Computed values

* GdZnTl (P6_3/mmc): r²SCAN crystallographic density Dx 10.18 g/cm3, ΔE vs. competing phases 5 meV atom⁻¹, crystal binding energy relative to isolated atoms 2.91 eV atom⁻¹, DOS at EF 0.43 per eV per atom
* Sr2CrO4 (I4/mmm), double counting: following, kelvin: 600: PBEsol+DMFT at 600 K, paramagnetic DMFT band gap in the paramagnetic phase 0.0 eV, m*/m_band (DMFT) 4.8, DMFT Sommerfeld coefficient per mole of formula units 148.4 mJ/(mol K²), DMFT long-time local moment along one axis in the paramagnetic state, maximum over sites 1.9 μB, max. local √⟨m_z²⟩ (DMFT) 2.31 μB
* Co2O3 (C2/m): r²SCAN+rVV10 maximum local magnetic moment 2.54 μB, net magnetization 0.00 T, ferromagnetic stabilization energy relative to the lowest competing magnetic order -127 meV per magnetic atom
* Li2HfTeO6 (R3): r²SCAN computed Eg 3.96 eV; vs experiment: band gap 3.98 eV (powder)